Calculated properties

Q: What does r²SCAN+U give for Nb8WMo7O32 (space group Fmm2)?
A: The net magnetization is 0.02 μB/atom.

Task: estimate the r²SCAN result for MoRu2 (20-1) (space group C2/m).
Answer: specific surface energy 2.49 J/m2

Task: estimate the r²SCAN+U result for Ca2ZnWO6 (space group P21/c).
Answer: ρ_calc 6.06 g cm⁻³ and energy relative to competing phases 16 meV atom⁻¹

Task: estimate the r²SCAN with the RPA's correction result for a neutral Pt vacancy in CoPt7 (space group Fm-3m).
Answer: formation energy of a neutral Pt vacancy including the random phase approximation correction 1.10 eV

Task: estimate the r²SCAN+rVV10 result for MgBe2Se3 (space group Cc).
Answer: ρ_calc 3.91 g cm⁻³, energy relative to competing phases 53 meV atom⁻¹ and cohesive energy per atom 4.01 eV per atom

Task: estimate the r²SCAN+rVV10 result for Al2Te2Se (space group Imm2).
Answer: ρ_calc 4.32 g cm⁻³, energy relative to competing phases 23 meV atom⁻¹ and cohesive energy per atom 3.70 eV per atom

Q: What does r²SCAN give for PaOs (space group Cmcm)?
A: The E_form is -0.49 eV per atom.

Q: What does r²SCAN+rVV10 give for AcN (space group P63mc)?
A: The net magnetization is 0.00 μB/atom.

Q: What does r²SCAN give for Pb8Zr5Ti3O24 (100) (space group Pm) (remark: may be polar)?
A: The specific surface energy is 1.31 J/m2.

Q: What does r²SCAN give for La18Mn8ZnSb36 (space group C2)?
A: The E_form is -0.92 eV per atom.

Q: What does r²SCAN give for InGa2AlO6 (space group Pna21)?
A: The net magnetization is 0.00 μB/atom.

Q: What does r²SCAN give for the (110) surface of Ni3V2O8 (space group Cmce)?
A: The ionization potential is 7.19 eV.

Task: estimate the r²SCAN result for Sr2SnO4 (space group Cmce).
Answer: calculated minimum direct band gap 3.76 eV
Measurements on it find an optical gap of 4.6 eV (roughly, at an unstated temperature, by optical absorption).

Task: estimate the RPA on RPBE's orbitals, for r²SCAN's lowest face result for GaAs.
Answer: surface formation energy calculated within the random-phase approximation (RPA) 0.86 J/m2

Task: estimate the HSE06 result for podlesnoite (BaCa2(CO3)2F2).
Answer: calculated minimum direct band gap 6.85 eV

Task: estimate the r²SCAN result for Ti4Ta2C5 (space group C2/m).
Answer: B_0 231 GPa

Task: estimate the r²SCAN+U result for Sr15ZnCo8Nb8O48 (space group P1).
Answer: net magnetization 0.00 μB/atom

Q: What does PBEsol give for Ti2TaC2 (space group C2/c)?
A: The ρ_calc is 8.19 g cm⁻³, the energy relative to competing phases is 57 meV atom⁻¹ and the density of states at the Fermi level is 0.43 per eV per atom.

Task: estimate the r²SCAN result for Y2Ni3Si5 (space group Ibam).
Answer: cell volume per atom 14.9 Å3/atom

Task: estimate the HSE06 result for Mg3NF3 (space group Pmmm).
Answer: net magnetization 0.00 μB/atom

Q: What does HSE06 give for Cd2GeTe4 (space group I-4)?
A: The calculated bandgap energy is 1.32 eV.

Task: estimate the r²SCAN result for V4Ni2P3 (space group Amm2).
Answer: cell volume per atom 11.9 Å3/atom

Q: What does r²SCAN+rVV10 give for Sc9Te2 (space group Cmc21)?
A: The B_0 is 66 GPa.

Task: estimate the r²SCAN result for Ti2Cu3 (space group P4/nmm).
Answer: cell volume per atom 13.5 Å3/atom
As measured, it has a volume of 13.67 Å³/atom (diffraction).

Q: What does HSE06 give for 1T-Gd2CCl2 (space group P-3m1)?
A: The calculated minimum direct band gap is 1.47 eV.

Task: estimate the r²SCAN result for RuZn8Si7Sb16 (103) (space group I-4) (remark: may be polar).
Answer: specific surface energy 0.66 J/m2

Task: estimate the r²SCAN+rVV10 result for Sr2ScRuO6 (space group C2/m).
Answer: electron effective mass for density of states calculations 1.70 m₀, hole density-of-states effective mass 4.20 m₀, minimum CB to CB+1 separation ΔE_min around the CBM 0.59 eV, electron effective mass in the lightest direction 0.52 m₀, effective electron mass m_n* in the direction of largest mass 1.03 m₀ and absolute CBM offset between spin channels 0.00 eV

Q: What does r²SCAN give for LiCrTiO4 (space group P4322)?
A: The B_0 is 138 GPa.

Q: What does r²SCAN+rVV10 give for Ruddlesden-Popper Sr2TiO4?
A: The (001) surface energy (lowest-energy termination) is 0.904 J/m2.

Task: estimate the r²SCAN result for a neutral Zn vacancy in MgAg5Zn4 (space group P4/mmm).
Answer: vacancy-induced change in total magnetic moment 0.00 μ_B

Q: What does r²SCAN+rVV10 give for the (100) surface of Ag16Sn7ReTe8S16 (space group Fmm2)?
A: The specific surface energy is 0.59 J/m2.

Task: estimate the r²SCAN+rVV10 result for a neutral Zr vacancy in Tl2Cu2Zr3Se8 (space group C2/m) (Zr-rich chemical potentials).
Answer: E_form 5.89 eV